Relaxed structures from a DFT study of interstitial Mn in GeAsSe (Pnna)

They can include metastable forms and reference structures, such as a clean host or a free molecule. Learned potentials proposed many of the starting structures, and made any amorphous part.

A periodic cell (As16Ge16MnSe16, charge +2, atomic moments summing to 4.5 μB), relaxed in r2SCAN+rVV10 with forces of up to 0.14 eV/Å left:
49
Lattice="10.1717 0 0 0 10.1885 0 0 0 11.9088" pbc="T T T"
Se 2.191 1.542 1.342
Se 7.237 1.556 1.328
Se 0.45 8.528 1.287
Se 5.506 8.523 1.326
As 9.835 4.154 1.528
As 3.027 5.914 1.538
As 8.074 5.883 1.492
As 4.717 4.132 1.568
Ge 1.303 10.127 2.816
Ge 6.357 10.138 2.823
Ge 8.765 2.434 2.904
Ge 9.099 7.643 2.861
Ge 3.6 2.481 3.01
Ge 4.091 7.593 2.992
Ge 1.351 5.019 3.096
Ge 6.368 5.083 3.102
As 9.804 0.821 4.43
As 2.973 9.258 4.419
As 8.052 9.256 4.395
As 4.706 0.831 4.453
Se 7.292 3.433 4.593
Se 0.416 6.687 4.572
Se 2.213 3.501 4.674
Se 5.491 6.611 4.67
Mn 8.909 5.087 5.661
Se 4.778 3.52 7.266
Se 2.832 6.657 7.258
As 2.152 0.89 7.533
Se 9.678 3.436 7.477
Se 8.145 6.763 7.46
As 0.41 9.318 7.545
As 5.516 9.351 7.49
As 7.264 0.92 7.551
Ge 3.811 5.099 8.722
Ge 6.135 2.577 8.987
Ge 8.902 5.103 9.015
Ge 1.516 7.653 8.977
Ge 6.503 7.729 9.026
Ge 3.841 0.016 9.115
Ge 1.149 2.504 9.078
Ge 8.916 0.021 9.153
As 2.203 4.254 10.412
As 5.404 6.018 10.365
As 7.126 4.274 10.486
As 0.469 5.995 10.478
Se 4.697 1.621 10.621
Se 2.974 8.596 10.6
Se 7.983 8.628 10.644
Se 9.811 1.613 10.668

A periodic cell (As16Ge16MnSe16, charge +1, atomic moments summing to 3.9 μB), relaxed in r2SCAN+rVV10 with forces of up to 0.15 eV/Å left:
49
Lattice="10.1717 0 0 0 10.1885 0 0 0 11.9088" pbc="T T T"
Se 5.511 8.588 1.212
Se 7.372 1.583 1.277
Se 0.452 8.583 1.318
Se 2.078 1.71 1.45
As 4.777 4.2 1.519
As 3.019 5.911 1.49
As 8.13 5.945 1.538
As 9.847 4.205 1.575
Ge 6.426 10.165 2.721
Ge 4.088 7.642 2.875
Ge 1.276 10.157 2.877
Ge 8.723 2.538 2.987
Ge 3.731 2.579 3.027
Ge 9.185 7.628 2.973
Ge 1.353 5.106 3.143
Ge 6.417 5.118 3.119
As 4.798 0.852 4.384
As 3.03 9.297 4.367
As 8.033 9.284 4.376
As 9.775 0.865 4.451
Se 2.276 3.527 4.644
Se 7.278 3.512 4.613
Se 0.431 6.687 4.638
Se 5.484 6.72 4.577
As 2.148 0.826 7.246
Se 9.684 3.466 7.152
Se 7.898 6.643 7.219
Se 2.982 6.669 7.198
Se 4.745 3.417 7.328
As 0.383 9.263 7.345
As 5.54 9.338 7.505
As 7.279 0.925 7.551
Ge 1.108 2.593 8.652
Ge 3.859 5.102 8.729
Ge 8.853 5.067 8.687
Ge 1.48 7.608 8.777
Ge 6.606 7.655 8.947
Ge 3.799 0.044 9.02
Ge 6.137 2.525 9.042
Ge 8.985 10.129 9.036
As 2.116 4.218 10.227
As 0.392 5.953 10.224
As 7.222 4.273 10.377
As 5.476 5.99 10.368
Se 10.036 1.553 10.49
Se 2.944 8.454 10.521
Se 8.133 8.547 10.559
Se 4.89 1.526 10.826
Mn 2.37 0.769 10.968

A periodic cell (As16Ge16MnSe16, charge +1, atomic moments summing to 3.9 μB), relaxed in r2SCAN+rVV10 with forces of up to 0.17 eV/Å left:
49
Lattice="10.1717 0 0 0 10.1885 0 0 0 11.9088" pbc="T T T"
Se 7.23 1.585 1.338
Se 0.424 8.555 1.312
Se 5.436 8.571 1.326
Se 2.2 1.579 1.355
As 8.073 5.906 1.522
As 4.695 4.181 1.608
As 9.816 4.177 1.57
As 2.949 5.903 1.587
Ge 1.271 10.17 2.817
Ge 6.339 10.17 2.823
Ge 9.126 7.623 2.941
Ge 3.594 2.519 3.039
Ge 8.681 2.52 2.979
Ge 3.983 7.647 2.963
Ge 6.403 5.062 3.14
Ge 1.258 5.078 3.202
As 9.767 0.859 4.416
As 2.918 9.29 4.442
As 8.033 9.287 4.389
As 4.685 0.842 4.46
Se 5.583 6.785 4.576
Se 2.189 3.506 4.692
Se 7.295 3.506 4.662
Se 0.314 6.684 4.653
Mn 5.266 6.114 7.141
Se 2.695 6.571 7.084
Se 4.696 3.481 7.32
Se 9.765 3.507 7.3
Se 7.865 6.709 7.31
As 2.134 0.93 7.526
As 0.4 9.345 7.489
As 7.257 0.9 7.56
As 5.507 9.338 7.556
Ge 8.865 5.102 8.786
Ge 3.749 5.095 8.88
Ge 1.515 7.668 8.885
Ge 1.017 2.584 8.985
Ge 6.169 2.558 9.02
Ge 3.811 0.053 9.108
Ge 6.548 7.721 9.123
Ge 8.938 0.024 9.15
As 0.338 6.069 10.34
As 7.264 4.23 10.443
As 2.038 4.293 10.443
As 5.508 5.928 10.514
Se 2.975 8.557 10.538
Se 4.688 1.634 10.634
Se 9.807 1.619 10.66
Se 8.067 8.629 10.678

A periodic cell (As16Ge16MnSe16, atomic moments summing to 4.5 μB), relaxed in r2SCAN+rVV10 with forces of up to 0.19 eV/Å left:
49
Lattice="10.1717 0 0 0 10.1885 0 0 0 11.9088" pbc="T T T"
Se 0.268 8.739 1.222
Se 7.245 1.57 1.318
Se 5.452 8.592 1.303
Se 2.235 1.673 1.373
As 2.975 5.916 1.529
As 8.033 5.925 1.509
As 4.717 4.205 1.599
As 9.81 4.249 1.569
Ge 1.278 0.064 2.796
Ge 6.314 10.16 2.844
Ge 9.054 7.667 2.918
Ge 8.716 2.569 2.996
Ge 4.03 7.621 2.955
Ge 3.613 2.578 3.083
Ge 1.294 5.124 3.173
Ge 6.372 5.121 3.171
As 9.768 0.88 4.419
As 2.899 9.277 4.388
As 8.011 9.316 4.415
As 4.67 0.842 4.473
Se 7.238 3.466 4.619
Se 5.462 6.731 4.644
Se 0.377 6.811 4.557
Se 2.159 3.555 4.705
Se 4.682 3.445 7.124
Se 2.801 6.684 7.144
Se 7.95 6.519 7.151
As 7.162 0.768 7.319
Se 9.721 3.319 7.32
As 5.406 9.217 7.436
As 2.098 0.83 7.505
As 0.312 9.272 7.484
Ge 3.776 5.071 8.576
Ge 8.856 5.006 8.734
Ge 6.111 2.487 8.78
Ge 6.548 7.532 8.789
Ge 1.421 7.59 8.876
Ge 1.065 2.482 8.982
Ge 8.798 0.072 9.092
Ge 3.775 10.106 9.063
As 2.223 4.217 10.245
As 5.398 5.916 10.201
As 7.128 4.181 10.292
As 0.397 5.859 10.294
Se 4.764 1.508 10.504
Se 8.135 8.122 10.491
Se 2.864 8.52 10.547
Se 10.138 2.044 11.036
Mn 8.776 0.097 11.651

A periodic cell (As16Ge16MnSe16, atomic moments summing to 4.5 μB), relaxed in r2SCAN+rVV10 with forces of up to 0.15 eV/Å left:
49
Lattice="10.1717 0 0 0 10.1885 0 0 0 11.9088" pbc="T T T"
Se 7.198 1.604 1.17
As 9.71 4.465 1.241
Se 5.458 8.668 1.327
Se 0.341 8.593 1.431
Se 1.978 1.566 1.459
As 3.059 5.998 1.489
As 7.903 6.093 1.474
As 4.675 4.141 1.611
Ge 8.973 2.447 2.59
Ge 6.351 0.112 2.794
Ge 1.19 5.253 2.902
Ge 3.48 2.518 3.008
Ge 4.119 7.638 2.987
Ge 8.981 7.668 3.002
Ge 1.224 10.103 3.033
Ge 6.414 5.048 3.124
As 4.674 0.943 4.451
Se 7.324 3.347 4.497
As 3.029 9.264 4.466
As 7.869 9.285 4.465
Se 2.115 3.753 4.591
Se 0.229 6.601 4.609
Se 5.47 6.594 4.645
As 9.841 0.472 4.861
Mn 9.809 3.045 4.958
Se 4.739 3.553 7.314
Se 8.027 6.623 7.321
Se 2.844 6.673 7.33
As 0.47 9.298 7.42
As 2.194 0.889 7.533
As 7.241 0.92 7.546
Se 9.779 3.458 7.513
As 5.517 9.322 7.498
Ge 3.788 5.119 8.806
Ge 6.607 7.66 8.936
Ge 6.127 2.576 8.986
Ge 8.903 5.154 8.954
Ge 1.464 7.683 9.046
Ge 8.971 10.183 9.049
Ge 1.161 2.486 9.085
Ge 3.855 10.16 9.127
As 5.456 6.037 10.375
As 2.191 4.218 10.479
As 7.156 4.265 10.454
As 0.448 5.963 10.528
Se 4.686 1.612 10.615
Se 8.067 8.6 10.559
Se 9.851 1.511 10.651
Se 3.03 8.58 10.658

A periodic cell (As16Ge16MnSe16, charge -1, atomic moments summing to 3.7 μB), relaxed in r2SCAN+rVV10 with forces of up to 0.19 eV/Å left:
49
Lattice="10.1717 0 0 0 10.1885 0 0 0 11.9088" pbc="T T T"
Se 0.099 8.714 0.944
As 2.848 5.696 1.205
Se 7.272 1.624 1.359
As 9.643 4.188 1.382
As 7.902 5.929 1.416
Se 2.346 1.41 1.561
As 4.736 4.221 1.569
Se 5.357 8.728 1.597
Mn 1.822 7.689 2.388
Ge 8.979 7.746 2.657
Ge 1.234 4.957 2.867
Ge 6.407 0.142 2.951
Ge 8.764 2.545 2.954
Ge 3.671 2.632 3.073
Ge 6.349 5.155 3.155
Ge 1.642 10.024 3.214
Ge 4.005 7.985 3.42
Se 0.33 6.719 4.29
As 9.852 0.877 4.428
As 8.113 9.289 4.38
As 5.059 1.347 4.619
Se 2.149 3.655 4.61
Se 7.503 3.702 4.633
Se 5.485 6.65 4.758
As 3.429 9.778 5.005
Se 9.711 3.455 7.225
Se 4.609 3.448 7.257
Se 2.785 6.61 7.287
Se 7.878 6.625 7.278
As 7.131 0.784 7.479
As 2.014 0.863 7.532
As 5.367 9.208 7.471
As 0.303 9.256 7.527
Ge 8.806 5.029 8.735
Ge 3.691 5.008 8.783
Ge 6.038 2.467 8.9
Ge 0.901 2.512 8.951
Ge 1.395 7.584 8.96
Ge 6.461 7.583 8.967
Ge 3.711 10.133 9.078
Ge 8.773 10.106 9.121
As 7.129 4.139 10.329
As 2.004 4.154 10.393
As 0.274 5.905 10.365
As 5.385 5.87 10.363
Se 4.635 1.524 10.577
Se 9.624 1.573 10.586
Se 7.936 8.473 10.617
Se 2.834 8.553 10.599

A periodic cell (As16Ge16MnSe16, charge -1, atomic moments summing to 3.8 μB), relaxed in r2SCAN+rVV10 with forces of up to 0.12 eV/Å left:
49
Lattice="10.1717 0 0 0 10.1885 0 0 0 11.9088" pbc="T T T"
Mn 6.221 6.684 0.285
Se 0.327 8.645 1.248
Se 2.246 1.613 1.339
As 4.849 4.647 1.288
Se 7.132 1.486 1.385
Se 5.117 8.699 1.406
As 2.845 5.977 1.545
As 9.748 4.081 1.559
As 8.105 5.875 1.782
Ge 1.267 0.042 2.766
Ge 8.549 2.478 3.015
Ge 3.823 2.554 2.993
Ge 9.224 7.659 2.976
Ge 6.274 10.123 2.97
Ge 1.289 4.928 3.147
Ge 3.828 7.574 3.106
Ge 6.279 5.076 3.225
As 9.736 0.848 4.4
As 8.033 9.209 4.446
As 2.751 9.242 4.483
As 4.553 0.699 4.577
Se 2.15 3.363 4.649
Se 0.419 6.606 4.592
Se 7.121 3.395 4.693
Se 5.401 6.714 4.685
Se 4.685 3.494 7.163
Se 2.767 6.667 7.166
Se 8.132 6.824 7.21
As 7.39 1.082 7.298
Se 9.858 3.594 7.25
As 5.625 9.461 7.32
As 0.454 9.473 7.422
As 2.186 1.003 7.49
Ge 3.641 5.039 8.598
Ge 8.956 5.205 8.711
Ge 6.204 2.602 8.784
Ge 6.687 7.818 8.838
Ge 1.478 7.754 8.857
Ge 3.925 0.07 8.95
Ge 1.002 2.573 8.982
Ge 8.802 10.097 9.04
As 5.449 6.003 9.906
As 7.201 4.332 10.205
As 0.41 6.078 10.345
As 2.113 4.304 10.36
Se 3.058 8.62 10.43
Se 4.844 1.623 10.486
Se 9.703 1.595 10.527
Se 7.822 8.098 10.911

A periodic cell (As16Ge16MnSe16, charge -2, atomic moments summing to 3.1 μB), relaxed in r2SCAN+rVV10:
49
Lattice="10.1717 0 0 0 10.1885 0 0 0 11.9088" pbc="T T T"
As 3.648 5.34 0.472
Mn 2.176 7.005 1.21
Se 5.476 8.797 1.368
Se 7.556 1.476 1.492
Se 2.039 1.57 1.466
As 5.052 3.703 1.456
Se 0.273 8.643 1.494
As 9.769 4.2 1.643
As 8.036 5.938 1.571
Ge 3.904 7.75 2.833
Ge 1.349 5.396 2.942
Ge 6.365 0.075 2.968
Ge 3.574 2.563 3.002
Ge 1.271 0.006 3.073
Ge 6.331 5.007 3.093
Ge 8.996 7.59 3.141
Ge 8.785 2.577 3.199
As 4.664 0.986 4.548
Se 2.311 3.868 4.524
Se 5.276 6.615 4.476
As 3.046 9.328 4.543
As 7.956 9.279 4.573
As 9.745 0.843 4.671
Se 7.292 3.6 4.75
Se 0.292 6.651 4.714
Se 9.766 3.494 7.178
Se 8.032 6.637 7.213
Se 4.712 3.57 7.286
As 2.157 0.831 7.413
Se 2.836 6.703 7.406
As 5.55 9.433 7.351
As 7.281 0.971 7.487
As 0.443 9.232 7.578
Ge 8.859 5.039 8.742
Ge 1.06 2.512 8.796
Ge 3.811 5.103 8.838
Ge 6.571 7.693 8.787
Ge 6.091 2.54 8.957
Ge 8.908 0.004 9.07
Ge 3.781 10.007 9.079
Ge 1.453 7.592 9.155
As 2.133 4.116 10.386
As 7.17 4.236 10.365
As 0.348 5.819 10.42
As 5.499 6.049 10.367
Se 4.675 1.531 10.543
Se 9.836 1.601 10.531
Se 8.002 8.585 10.526
Se 2.864 8.214 10.971

A periodic cell (As16Ge16MnSe16, charge -2, atomic moments summing to 3 μB), relaxed in r2SCAN+rVV10 with forces of up to 0.17 eV/Å left:
49
Lattice="10.1717 0 0 0 10.1885 0 0 0 11.9088" pbc="T T T"
As 4.684 4.278 1.29
Se 0.373 8.681 1.314
Se 2.232 1.626 1.391
Se 7.178 1.552 1.371
As 2.922 5.997 1.449
As 8.115 6.024 1.435
Se 5.465 8.65 1.356
As 9.781 4.212 1.499
Ge 1.294 0.05 2.842
Ge 8.659 2.559 2.937
Ge 6.351 5.119 2.928
Ge 3.994 7.64 2.924
Ge 6.287 0.015 2.957
Ge 9.145 7.67 2.954
Ge 3.752 2.585 3.054
Ge 1.303 5.061 3.096
As 9.771 0.947 4.42
As 2.89 9.228 4.438
As 8.068 9.32 4.423
Se 7.235 3.59 4.533
Se 5.424 6.607 4.527
As 4.61 0.794 4.626
Se 0.384 6.676 4.583
Se 2.141 3.52 4.65
Se 4.475 3.415 7.126
Se 2.648 6.527 7.107
As 5.644 9.419 7.242
As 2.134 0.95 7.429
Se 9.788 3.476 7.449
Se 7.751 6.369 7.386
As 0.38 9.37 7.439
As 7.279 1.033 7.482
Ge 3.679 5.124 8.727
Mn 6.067 5.019 8.778
Ge 1.488 7.684 8.804
Ge 3.916 10.183 8.847
Ge 6.059 2.594 8.913
Ge 1.106 2.521 9.042
Ge 8.943 5.049 8.997
Ge 8.894 0.034 9.079
Ge 6.265 7.678 9.076
As 2.079 4.316 10.428
As 0.421 6.144 10.385
Se 3.067 8.542 10.36
Se 4.654 1.539 10.499
Se 8.049 8.554 10.494
Se 10.009 1.377 10.686
As 7.566 3.939 10.692
As 5.903 5.734 11.092

A periodic cell (As16Ge16MnSe16, charge +1, atomic moments summing to 3.9 μB), relaxed in r2SCAN+rVV10 with forces of up to 0.12 eV/Å left:
49
Lattice="10.1717 0 0 0 10.1885 0 0 0 11.9088" pbc="T T T"
Se 0.36 8.653 1.226
Se 2.238 1.584 1.263
Se 7.068 1.644 1.357
As 9.823 4.249 1.449
As 3.036 5.926 1.444
Se 5.674 8.466 1.442
As 4.77 4.196 1.523
As 8.083 5.968 1.486
Ge 1.291 0.013 2.751
Ge 3.633 2.541 2.94
Ge 8.823 2.528 2.943
Ge 9.168 7.664 2.906
Ge 6.387 0.006 2.968
Ge 1.318 5.101 3.038
Ge 3.985 7.58 2.989
Ge 6.433 5.094 3.112
As 2.91 9.294 4.372
As 8.152 9.321 4.437
As 4.643 0.881 4.458
As 9.902 0.888 4.467
Se 0.445 6.705 4.537
Se 2.223 3.543 4.569
Se 7.373 3.505 4.581
Se 5.452 6.653 4.606
Se 4.716 3.445 7.228
Se 9.868 3.493 7.212
Se 2.903 6.63 7.221
Se 8.078 6.653 7.198
As 5.52 9.3 7.341
As 2.155 0.891 7.385
As 7.287 0.878 7.367
As 0.474 9.271 7.379
Ge 3.815 5.059 8.713
Ge 8.964 5.067 8.718
Ge 6.566 7.592 8.749
Ge 6.228 2.558 8.815
Ge 8.979 0.008 8.931
Ge 1.081 2.529 8.894
Ge 1.527 7.621 8.903
Ge 3.82 10.158 8.941
As 2.155 4.214 10.347
As 7.232 4.244 10.29
As 0.426 5.944 10.347
As 5.498 5.981 10.263
Se 4.741 1.592 10.505
Se 9.797 1.551 10.524
Se 3.022 8.588 10.513
Se 8.041 8.573 10.45
Mn 6.339 10.129 11.535

A periodic cell (As16Ge16MnSe16, atomic moments summing to 4.5 μB), relaxed in r2SCAN+rVV10 with forces of up to 0.11 eV/Å left:
49
Lattice="10.1717 0 0 0 10.1885 0 0 0 11.9088" pbc="T T T"
As 9.765 4.296 1.226
Se 2.164 1.499 1.345
Se 7.037 1.605 1.349
Se 0.333 8.682 1.284
As 3.082 5.899 1.428
As 8.018 5.996 1.406
As 4.754 4.105 1.506
Se 5.661 8.477 1.471
Ge 8.995 2.423 2.842
Ge 1.246 5.069 2.882
Ge 9.107 7.628 2.888
Ge 1.248 10.142 2.913
Ge 6.392 0.003 2.994
Ge 3.583 2.499 2.959
Ge 4.014 7.516 3.013
Ge 6.462 5.005 3.056
As 2.945 9.202 4.429
As 4.626 0.854 4.474
Se 7.473 3.438 4.48
Se 2.114 3.548 4.502
Se 0.402 6.618 4.465
As 8.077 9.203 4.485
Se 5.475 6.533 4.592
As 9.826 0.731 4.669
Se 4.718 3.597 7.204
As 0.509 9.393 7.193
As 7.261 0.952 7.318
Se 9.894 3.6 7.31
Se 2.778 6.699 7.303
Se 8.206 6.675 7.279
As 5.548 9.315 7.287
As 2.206 0.978 7.38
Ge 3.769 5.146 8.739
Ge 6.607 7.634 8.725
Ge 9.012 0.076 8.804
Ge 6.219 2.646 8.755
Ge 1.128 2.565 8.925
Ge 9.024 5.118 8.908
Ge 3.845 10.14 8.888
Ge 1.383 7.74 9.034
As 7.184 4.264 10.333
As 5.504 6.056 10.25
Se 4.731 1.623 10.398
As 2.251 4.155 10.425
Se 8.064 8.664 10.389
Se 9.831 1.532 10.489
Se 3.16 8.623 10.535
As 0.512 5.867 10.585
Mn 6.276 10.128 11.518

A periodic cell (As16Ge16MnSe16, atomic moments summing to 3.4 μB), relaxed in r2SCAN+rVV10:
49
Lattice="10.1717 0 0 0 10.1885 0 0 0 11.9088" pbc="T T T"
Se 2.177 1.592 1.253
Se 0.336 8.656 1.255
Se 7.026 1.683 1.365
As 9.826 4.249 1.418
As 4.711 4.254 1.402
As 2.987 5.993 1.423
Se 5.655 8.53 1.448
As 8.095 5.974 1.459
Ge 1.287 0.015 2.769
Ge 3.67 2.534 2.886
Ge 8.822 2.53 2.913
Ge 9.128 7.672 2.926
Ge 6.357 0.045 3.028
Ge 1.302 5.115 3.021
Ge 6.387 5.087 3.014
Ge 3.982 7.606 2.976
As 2.894 9.277 4.394
As 4.588 0.875 4.542
As 9.874 0.884 4.467
Se 7.331 3.516 4.516
Se 2.237 3.556 4.519
Se 0.396 6.683 4.543
As 8.13 9.321 4.484
Se 5.452 6.63 4.561
Se 9.866 3.527 7.239
As 5.563 9.327 7.23
As 7.313 0.875 7.346
Se 4.751 3.467 7.255
Se 2.947 6.597 7.257
Se 8.039 6.662 7.271
As 2.15 0.881 7.369
As 0.482 9.241 7.358
Ge 6.271 2.545 8.818
Ge 3.857 5.044 8.787
Ge 8.946 5.078 8.769
Ge 6.483 7.608 8.826
Ge 1.096 2.528 8.884
Ge 1.547 7.614 8.902
Ge 3.865 10.136 8.866
Ge 8.995 10.178 8.924
As 2.161 4.182 10.373
As 7.276 4.176 10.357
As 0.456 5.937 10.359
As 5.529 5.883 10.383
Se 9.85 1.524 10.519
Se 4.763 1.551 10.466
Se 3.075 8.576 10.477
Se 8.077 8.581 10.478
Mn 6.41 10.162 11.537

A periodic cell (As16Ge16MnSe16, charge +2, atomic moments summing to 4.5 μB), relaxed in r2SCAN+rVV10 with forces of up to 0.14 eV/Å left:
49
Lattice="10.1717 0 0 0 10.1885 0 0 0 11.9088" pbc="T T T"
Se 2.264 1.539 1.237
Se 0.373 8.587 1.208
Se 5.677 8.49 1.424
Se 7.131 1.652 1.46
As 4.76 4.172 1.531
As 9.829 4.177 1.491
As 3.029 5.907 1.459
As 8.094 5.913 1.496
Ge 1.306 10.156 2.701
Ge 3.625 2.506 2.938
Ge 9.178 7.62 2.903
Ge 8.817 2.566 3.023
Ge 3.996 7.564 2.982
Ge 6.391 10.159 2.999
Ge 1.331 5.078 3.073
Ge 6.416 5.075 3.118
As 9.893 0.858 4.386
As 2.898 9.259 4.36
As 8.157 9.272 4.437
As 4.628 0.844 4.458
Se 2.217 3.497 4.578
Se 7.342 3.499 4.619
Se 0.432 6.672 4.559
Se 5.474 6.662 4.601
Se 4.69 3.46 7.214
Se 9.855 3.497 7.214
Se 2.911 6.652 7.188
Se 8.064 6.685 7.166
As 5.516 9.328 7.337
As 2.165 0.928 7.439
As 7.286 0.898 7.373
As 0.471 9.3 7.401
Ge 3.809 5.083 8.697
Ge 8.937 5.094 8.683
Ge 6.557 7.607 8.729
Ge 6.224 2.597 8.792
Ge 8.978 0.044 8.948
Ge 1.06 2.566 8.921
Ge 1.548 7.642 8.863
Ge 3.835 10.16 8.952
As 5.497 5.998 10.246
As 2.134 4.267 10.338
As 7.232 4.266 10.285
As 0.408 5.999 10.287
Se 8.051 8.573 10.427
Se 4.743 1.606 10.482
Se 2.985 8.613 10.51
Se 9.789 1.578 10.552
Mn 6.416 10.184 11.544

A periodic cell (As16Ge16MnSe16, charge +2, atomic moments summing to 4.5 μB), relaxed in r2SCAN+rVV10 with forces of up to 0.16 eV/Å left:
49
Lattice="10.1717 0 0 0 10.1885 0 0 0 11.9088" pbc="T T T"
Se 2.146 1.606 1.337
Se 0.318 8.62 1.286
Se 5.456 8.604 1.349
Se 7.168 1.631 1.387
As 9.675 4.225 1.497
As 3.027 5.945 1.474
As 7.935 5.962 1.549
As 4.741 4.193 1.606
Ge 1.218 0.009 2.813
Ge 6.295 0.021 2.866
Ge 1.251 5.123 2.946
Ge 8.985 7.722 2.877
Ge 3.629 2.496 2.954
Ge 8.634 2.57 3.007
Ge 4.016 7.641 2.976
Ge 6.334 5.119 3.245
As 9.738 0.899 4.434
As 2.876 9.293 4.408
As 7.99 9.329 4.439
As 4.614 0.869 4.487
Se 2.008 3.49 4.524
Se 0.48 6.813 4.47
Se 7.319 3.574 4.721
Se 5.364 6.695 4.701
Mn 1.108 5.143 6.307
Se 4.64 3.542 7.302
Se 7.934 6.646 7.284
Se 9.707 3.468 7.43
Se 2.831 6.724 7.352
As 0.341 9.362 7.536
As 5.444 9.355 7.499
As 2.088 0.932 7.585
As 7.175 0.931 7.55
Ge 3.755 5.082 8.851
Ge 8.773 5.144 8.894
Ge 6.538 7.688 8.929
Ge 6.045 2.582 8.989
Ge 1.375 7.733 9.046
Ge 3.792 0.028 9.137
Ge 1.044 2.53 9.139
Ge 8.839 0.046 9.151
As 7.082 4.278 10.445
As 0.298 6.029 10.444
As 5.396 6.062 10.381
As 2.061 4.308 10.485
Se 4.64 1.631 10.649
Se 2.915 8.596 10.619
Se 7.948 8.614 10.606
Se 9.689 1.63 10.698

A periodic cell (As16Ge16MnSe16, charge +1, atomic moments summing to 3.9 μB), relaxed in r2SCAN+rVV10 with forces of up to 0.17 eV/Å left:
49
Lattice="10.1717 0 0 0 10.1885 0 0 0 11.9088" pbc="T T T"
Se 5.335 8.666 1.134
Mn 7.922 9.248 1.133
Se 2.136 1.597 1.341
Se 7.317 1.652 1.28
Se 0.303 8.579 1.344
As 4.718 4.192 1.543
As 2.995 5.929 1.529
As 9.867 4.185 1.598
As 8.118 5.899 1.577
Ge 6.332 0.027 2.833
Ge 1.274 10.186 2.843
Ge 4.103 7.623 2.918
Ge 3.591 2.54 2.979
Ge 8.746 2.535 3.026
Ge 6.387 5.059 3.135
Ge 9.106 7.562 3.121
Ge 1.343 5.103 3.189
As 4.663 0.865 4.429
As 2.954 9.245 4.38
As 9.807 0.863 4.469
As 8.025 9.327 4.514
Se 7.277 3.474 4.641
Se 5.535 6.723 4.584
Se 2.26 3.531 4.682
Se 0.449 6.69 4.706
Se 2.945 6.711 7.247
Se 4.768 3.509 7.284
Se 9.802 3.509 7.259
Se 7.961 6.696 7.257
As 2.194 0.931 7.506
As 7.242 0.925 7.526
As 0.446 9.358 7.455
As 5.488 9.364 7.518
Ge 3.817 5.105 8.739
Ge 8.889 5.108 8.741
Ge 1.063 2.586 8.925
Ge 6.539 7.647 8.905
Ge 1.511 7.67 8.893
Ge 6.153 2.582 8.991
Ge 3.817 0.04 9.139
Ge 8.957 0.054 9.061
As 0.401 5.999 10.308
As 2.134 4.267 10.351
As 7.22 4.301 10.396
As 5.453 6.004 10.357
Se 8.161 8.513 10.505
Se 4.726 1.622 10.641
Se 9.815 1.631 10.593
Se 2.885 8.62 10.588

A periodic cell (As16Ge16MnSe16, charge +1, atomic moments summing to 3.9 μB), relaxed in r2SCAN+rVV10:
49
Lattice="10.1717 0 0 0 10.1885 0 0 0 11.9088" pbc="T T T"
Se 7.149 1.56 1.206
As 9.737 4.295 1.24
Se 0.485 8.633 1.243
Se 5.435 8.552 1.307
Se 2.198 1.732 1.444
As 8.02 6.038 1.423
As 3.062 5.85 1.545
As 4.812 4.129 1.651
Ge 8.756 2.503 2.646
Ge 9.157 7.695 2.83
Ge 1.355 10.186 2.801
Ge 6.349 10.165 2.77
Ge 1.258 4.958 2.987
Ge 4.067 7.583 2.998
Ge 3.642 2.566 3.146
Ge 6.477 5.17 3.138
As 9.778 0.928 4.262
As 8.074 9.323 4.332
As 2.966 9.27 4.433
As 4.741 0.816 4.458
Se 7.601 3.561 4.519
Se 0.461 6.741 4.499
Se 5.564 6.719 4.659
Se 2.481 3.646 4.953
Mn 10.169 4.244 5.077
Se 2.905 6.653 7.211
Se 4.856 3.505 7.265
Se 8.016 6.655 7.307
Se 9.676 3.365 7.448
As 2.181 0.875 7.479
As 0.413 9.323 7.481
As 5.554 9.332 7.508
As 7.283 0.905 7.566
Ge 3.861 5.093 8.7
Ge 8.875 5.12 8.87
Ge 1.527 7.645 8.881
Ge 1.159 2.495 9.016
Ge 6.167 2.562 9.011
Ge 6.601 7.659 8.962
Ge 3.849 -0.001 9.081
Ge 8.952 10.176 9.143
As 2.201 4.262 10.349
As 0.456 5.995 10.345
As 5.447 6.004 10.358
As 7.191 4.274 10.467
Se 2.948 8.578 10.545
Se 4.655 1.628 10.595
Se 8.041 8.577 10.62
Se 9.89 1.558 10.651

A periodic cell (As16Ge16MnSe16, atomic moments summing to 4.5 μB), relaxed in r2SCAN+rVV10 with forces of up to 0.14 eV/Å left:
49
Lattice="10.1717 0 0 0 10.1885 0 0 0 11.9088" pbc="T T T"
As 9.674 4.332 1.177
Se 0.348 8.694 1.323
Se 5.481 8.66 1.323
Se 2.153 1.536 1.397
Se 7.162 1.649 1.369
As 3.153 5.918 1.386
As 7.933 6.048 1.41
As 4.81 4.101 1.564
Ge 1.247 5.112 2.708
Ge 8.995 7.715 2.835
Ge 6.362 0.043 2.868
Ge 8.903 2.514 2.886
Ge 4.088 7.612 2.927
Ge 3.649 2.475 2.969
Ge 1.222 10.18 2.968
Ge 6.461 5.058 3.137
Se 0.516 6.733 4.338
Se 1.925 3.494 4.392
As 2.967 9.219 4.424
As 4.659 0.852 4.495
As 7.992 9.24 4.457
Se 7.497 3.581 4.614
Se 5.456 6.62 4.604
As 9.727 0.786 4.651
Mn 1.185 5.143 6.232
As 0.503 9.498 7.189
Se 4.736 3.625 7.313
Se 8.133 6.582 7.346
As 2.251 1.014 7.445
Se 2.812 6.707 7.351
As 5.562 9.343 7.419
As 7.233 0.983 7.456
Se 9.818 3.533 7.465
Ge 9.009 0.053 8.895
Ge 3.802 5.143 8.864
Ge 6.678 7.704 8.872
Ge 6.129 2.595 8.958
Ge 3.865 10.181 9.031
Ge 1.2 2.52 9.068
Ge 8.945 5.138 9.071
Ge 1.234 7.782 9.06
As 5.487 6.133 10.354
As 2.239 4.19 10.521
As 7.112 4.277 10.468
Se 3.043 8.569 10.524
Se 8.14 8.667 10.467
Se 4.747 1.563 10.578
Se 9.824 1.554 10.56
As 0.476 5.886 10.688
